PET-OMat-S (machine-learned potential) predicts that a La6NiSn2(111) slab (space group Fm-3m, no. 225) (17.6 Å thick layer) has a surface energy of 0.5 J/m².
optB88-vdW gives the (010) surface of ScHfAu4 (space group C2/m) (5.3 Å film) a work function of 4.4 eV.
WC gives SrSm2Al2O7 (space group I4/mmm) a largest spin moment on one atom of 5.077 μB.
r2SCAN gives Ba2Ag2CoO2Se2 (space group I4/mmm) (remark: doubtful: it relaxed to a cell whose proportions differ from the given one's by over 8%) a volume of 20 Å³ per atom. Experiment gives it a volume of 19.85 Å³/atom (298 K, diffraction).
r2SCAN predicts that the Al_Mn defect in MnCo2Ge (space group Fm-3m, no. 225) (12.5% Al-doped) has a density of states within about 0.4 eV of the Fermi level of 0.371 states/eV per atom, a spin polarisation near the Fermi level of 52.94 %, a net spin moment of the cell of 36.3 μB and a largest spin moment on one atom of 3.284 μB.
r²SCAN+rVV10 predicts that Ti2CoCu3Al2 (space group Pm, no. 6) has a density of states within about 0.4 eV of the Fermi level of 0.639 states/eV per atom.
HSE06 predicts that the V_Y^0 defect in Y2Pt2Bi (space group P4/mbm, no. 127) (supercell of 30 atoms) has a density of states within about 0.4 eV of the Fermi level of 0.360 states/eV per atom.
HISS predicts that the Y_Ta defect in Ba3SrTa2O9 (space group P-3m1, no. 164) (sublattice concentration 1/4) has a calculated widest gap near the Fermi level of 2.293 eV, a calculated gap between filled and empty levels of 2.091 eV, a net spin moment of the cell of 2 μB and a largest spin moment on one atom of 0.662 μB.
r2SCAN gives the Zr_Ti defect (site 2 of 3) in SrPb2Ti3O9 (space group Pm, no. 6) (sublattice concentration 1/6) a lattice constant a of 5.716 Å, a lattice constant b of 3.928 Å, a lattice constant c of 9.194 Å, a mean distance from the doped site to its 5 nearest neighbours of 2.054 Å and a change in volume per atom of 2.245 %.
MS-PBEl gives a BaMgAuGa2(010) slab (space group Imm2, no. 44) (11.4 Å thick layer) (remark: doubtful: it includes the strain energy of another functional's geometry) a surface energy of 0.8 J/m².
PBEsol gives a Nb5VW4(101) slab (space group P4/mmm, no. 123) (12.5 Å thick layer) a work function of 3.9 eV.
r2SCAN gives a Ti5Nb(010) slab (space group Amm2, no. 38) (9.8 Å thick layer) a surface energy of 2.0 J/m².
HSE06 predicts that Cu2HgSiTe4 (space group Pmn2_1, no. 31) has a calculated band gap of 1.0 eV.
PBEsol gives a Rh5Ni4(101) slab (space group I4/mmm, no. 139) (6.6 Å thick layer) a surface energy of 2.6 J/m².
r²SCAN+rVV10 gives the O_F defect (site 6 of 6) in a sheet of CuV2F12 (8.33% O-doped) a calculated widest gap near the Fermi level of 1.146 eV and a calculated gap between filled and empty levels of 1.146 eV.
HSE12 gives an ordered GaP0.8Sb0.2(010) slab (space group Cm, no. 8) (5.9 Å thick layer) an electron affinity of 4.6 eV.
LDA predicts that a Sc2SiTe(10-10) slab (space group R-3m, no. 166) (3.4 Å thick layer) (remark: doubtful) has a work function of 4.5 eV.
PBEsol gives a Sr2CuO2Br(11-20) slab (space group R-3m, no. 166) (8.0 Å thick layer) an ionization potential of 3.2 eV.
HSE06 gives an ordered Hg0.5Zn0.5S0.75Se0.25(010) slab (space group Cm, no. 8) (6.0 Å thick layer) a mean distance to the nearest neighbour of 2.361 Å, a distance between the film's outermost nuclei of 4.411 Å and a shortest distance between two atoms of 2.254 Å.
PBEsol gives SrPtTeO6 (space group P312, no. 149) (remark: doubtful) a mean electron effective mass of 2.25 electron masses.
DD-r²SCANH gives Se substituting for Si in orthorhombic Ba2SiO4 (space group Pnma) (1 in 4) a calculated widest gap near the Fermi level of 5.456 eV and a calculated gap between filled and empty levels of 5.456 eV.
HSE06 gives the Pt_Cu defect in Nb4CuSi (space group P4/mcc, no. 124) (sublattice concentration 1/4) a density of states within about 0.4 eV of the Fermi level of 0.650 states/eV per atom.
r2SCAN gives Hf substituting for Y in YNiAl5 (space group P4/mmm) (16.7% Hf) a density of states within about 0.4 eV of the Fermi level of 0.301 states/eV per atom.
PBEsol gives ZrNb3N4 (space group P-6m2, no. 187) a volume of 11 Å³ per atom.